Simulation summary

According to GFN1-xTB (tight binding), orthorhombic SiC₃ in Imm2 has a computed band gap of 0.8 eV.

According to HSE06, the (112̄0) surface of rhombohedral CdInAlO₄ in R3m (d_slab = 8.4 Å) has a computed band gap of 2.5 eV.

Measurements on Mg0.25Zn0.75O (alloy, wurtzite, P63mc) find a band gap of 3.8 eV (film, 300 K, optical absorption). According to HSE06@PBE, monoclinic ordered Mg₀.₂₅Zn₀.₇₅O in Cm has a computed band gap of 3.1 eV.

At the r2SCAN+rVV10 level, the (100) surface of orthorhombic ordered W₀.₅Mo₁.₅N in Imm2 (d_slab = 8.4 Å) shows a computed band gap of 0.0 eV.

At the LDA level, the (010) surface of monoclinic MgZn₂S₃ in Cm (d_slab = 17.2 Å) shows a computed band gap of 2.5 eV.

At the GW (G0W0@PBE) level, InGaAl2PAs3 in Amm2 shows a computed band gap of 1.3 eV.

According to LDA, trigonal Nb₆CN₂ in P312 has a computed band gap of 0.0 eV.

As measured, bulk In3PAs2 (alloy, F-43m) has a band gap of 0.7 eV (0 K, transmission edge and photoluminescence). According to optB88-vdW, the (010) surface of orthorhombic In₃PAs₂ in Imm2 (d_slab = 19.2 Å) has a computed band gap of 0.5 eV.

At the LDA level, tetragonal Pd₈PI in P4̄ shows a computed band gap of 0.0 eV.

At the PBE level, the (110) surface of ScAuGe in F-43m (4.4 Å film) shows a computed band gap of 0.4 eV.

According to HSE06@PBE, CuAu-ordered AlGaN2 in P-4m2 has a computed band gap of 4.2 eV.

In experiments on bulk TaNO (P21/c), the band gap is 2.5 eV. According to PBE0@PBE, the (001) surface of baddeleyite-type TaNO (d_slab = 7.7 Å) has a computed band gap of 3.9 eV.